Calculated properties

formula, space group, system, experimental value, functional, result
Na2Mg(CO3)2, R-3, -, "bulk modulus 68.6 GPa (single crystal, synchrotron single-crystal XRD in a diamond-anvil cell)", DFT (LDA), bulk modulus 85 GPa
spinel CdFe2O4, Fd-3m, -, "CdFe2O4 (alloy, Fd-3m): smallest direct gap 2.1 eV (film, 130 nm, optical absorption)", r²SCAN+rVV10, calculated least direct gap 1.52 eV
B2 NiAl, Pm-3m, at the r2SCAN geometry, -, RPA, cohesive energy 4.34 eV per atom
Na2ZnGe2Se6, I4/mcm, -, "a = 7.757, c = 18.734 Å (293 K, diffraction)", r²SCANh, lattice constant a 7.864 Å; lattice constant c 18.839 Å
TmZn, Pm-3m, -, C44 52.2 GPa (300 K), DFT (r2SCAN), elastic constant C33 108 GPa; elastic constant C44 56.6 GPa; elastic constant C66 56.6 GPa
m-Li2ZrO3, -, -, formation enthalpy -1757.3 kJ/mol (298 K), DFT-PBEsol, formation energy -2.8 eV/atom
K2Si2O5, Cc, -, "volume 15.15 Å³/atom (150 K, diffraction)", hybrid DFT (HSE06), volume 16 Å³/atom
Rb3Sb2Br9, P-3m1, -, "a = 7.939, c = 9.718 Å (diffraction)", DFT (r2SCAN), lattice constant a 7.871 Å; lattice constant c 9.700 Å
KY(TeO3)2, Pnma, at the r2SCAN geometry, -, "r²SCAN with independent particles and HSE06's gap, where absorption reaches 1 per μm", calculated optical gap 4.61 eV
α-CsCl, Pm-3m, -, "shear modulus 10 GPa (cubic, polycrystal, 293 K), Young's modulus 25.17 GPa (CsCl structure, polycrystal, 298 K, Voigt-Reuss-Hill average of single-crystal constants, from single-crystal elastic constants), Poisson's ratio 0.27, C11 36.4 GPa (single crystal, 293 K, ultrasonic), C12 9 GPa", rev-vdW-DF2, isotropic shear modulus 11.7 GPa; isotropic Young's modulus 29.1 GPa; isotropic Poisson's ratio 0.246; elastic constant C11 38.0 GPa; elastic constant C12 9.7 GPa; elastic constant C13 9.7 GPa
matlockite-type SrClF, P4/nmm, -, -, HSEsol, calculated band gap 7.2 eV
Sc-Ni compound ScNi, Pm-3m, -, a = 3.171 Å (CsCl type), optB86b-vdW, lattice constant a 3.138 Å